Simulation summary

bcc molybdenum(001) surface, film thickness 9.5 Å | optB88-vdW | electronic density of states near the Fermi level (within about 0.2 eV) 0.913 states/eV per atom
rhombohedral Sn$_2$GeSi in R3m, no. 160, gallium on the tin site (Ga$_{\mathrm{Sn}}$) (next to 1 Si and 3 Sn), sublattice concentration 1/14 | PBE | substitutional energy -0.4 eV
rhombohedral InAlSbBi in R3m, no. 160 | PBE+rVV10L (remark: doubtful: it includes the strain energy of another functional's geometry) | formation energy per atom 0.0 eV per atom
orthorhombic BaSrZrTiO$_6$ in Pmm2, no. 25 | vdW-DF-C09 (remark: doubtful: the cell and its end members may not have kept one structure) | enthalpy of mixing ΔH$_{mix}$ from the P4mm end members Ba$_2$ZrTiO$_6$ and Sr$_2$ZrTiO$_6$ 3.263 meV per atom
HfSnTe₄ in P2/m, #10 | LDA (remark: doubtful: it includes the strain energy of another functional's geometry) | formation energy per atom -0.4 eV per atom
orthorhombic SnGeSeTe in Pmc2$_1$, no. 26, free-standing 2D crystal, 3 layers thick | rev-vdW-DF2 (remark: doubtful) | EA 3.7 eV
Al$_2$Ga$_2$Te$_2$SeS, free-standing 2D crystal | r²SCAN (remark: doubtful: it includes the strain energy of another functional's geometry) | enthalpy of mixing from the two-dimensional end members Ga$_4$Te$_2$SeS and Al$_4$Te$_2$SeS of the same structure type -16.73 meV per atom
orthorhombic GeSi$_5$(100) surface in Imm2, no. 44, H-terminated 7.8 Å slab | PET-MAD-S 1.6 (machine-learned potential) | surface energy referenced to the bulk and molecular H$_2$ 0.265 J/m²
trigonal In$_5$AlP$_5$As in P3m1, no. 156, gallium on the aluminum site (Ga$_{\mathrm{Al}}$), sublattice concentration 1/4 | PBEsol | a 4.132 Å | unit cell dimension c 20.25 Å | avg. dopant–NN distance (4 neighbors) 2.448 Å | relative change in mean atomic volume 0.009 %
ZnSiN2 in R3m, C substituting for N (next to 1 Si), under -1.2% of biaxial strain in the (0001) plane (on the ordered crystal's own axes), 12.5% C | PBE+D4 (remark: doubtful) | total spin moment m$_s$ of the cell 0.424 Bohr magnetons | max. atomic spin moment m$_s$ 0.209 Bohr magnetons
tetragonal Cd$_2$ZnS$_3$ in I$\bar{4}$m2, no. 119 | PBE | calculated minimum direct band gap 1.230 eV
rhombohedral InGaO$_3$(11$\bar{2}$0) surface in R3c, no. 161, film thickness 10.5 Å | PBEsol | ionization potential (IP) 7.1 eV
silver, (0001)-oriented film, approximately 14 Å thick, with Ni on the outermost Ag sites | PW91 (remark: doubtful) | max. atomic spin moment m$_s$ 0.685 Bohr magnetons
PbCdSSe in R3m | LDA (remark: without LO-TO splitting) | highest Γ-point phonon frequency 205 cm^-1
monoclinic MgB$_2$Si$_2$ in P2$_1$/c, no. 14, neutral magnesium-site vacancy (V$_{\mathrm{Mg}}$), periodic cell with 30 atoms | PBEsol | electronic density of states near the Fermi level (within about 0.4 eV) 0.301 states/eV per atom
scrutinyite-type tin dioxide(001) surface, film thickness 7.9 Å | LDA | ionization potential (IP) 7.6 eV; vs observed: SnO2 (rutile, P42/mnm): ionisation energy = 8.5 eV
monoclinic Ta$_4$W$_2$CN$_5$ in Pm, no. 6 | r²SCAN (remark: doubtful: it includes the strain energy of another functional's geometry) | formation energy per atom -0.9 eV per atom
brookite TiO2 in Pbca, (010) surface, 9.3 Å film | HSEsol | calculated minimum direct band gap 4.061 eV; vs observed: bulk TiO2 (brookite, Pbca): band gap = 3.23 eV
Hf3CN2 in P2/m | MACE-MPA-0 (machine-learned potential) | formation energy per atom -1.6 eV per atom
orthorhombic perovskite barium zirconium sulfide(100) surface, film thickness 10.6 Å | PBEsol | ionization potential (IP) 5.8 eV
CoCu in P-6m2 | PBEsol | total magnetic moment per atom 0.8 μB/atom
molybdenum diselenide, vanadium on the molybdenum site in a sheet, 25% V substitution | HSE06 | ionization potential (IP) 5.9 eV
orthorhombic ZrPtSi$_2$ in Pmc2$_1$, no. 26, neutral zirconium-site vacancy (V$_{\mathrm{Zr}}$), periodic cell with 32 atoms | PBE | electronic density of states near the Fermi level (within about 0.4 eV) 0.444 states/eV per atom
corundum-type rhodium(III) oxide(0001) surface, film thickness 9.4 Å | HSE06 | calculated band gap 1.9 eV; vs observed: bulk Rh2O3 (I, R-3c): band gap = 1.4 eV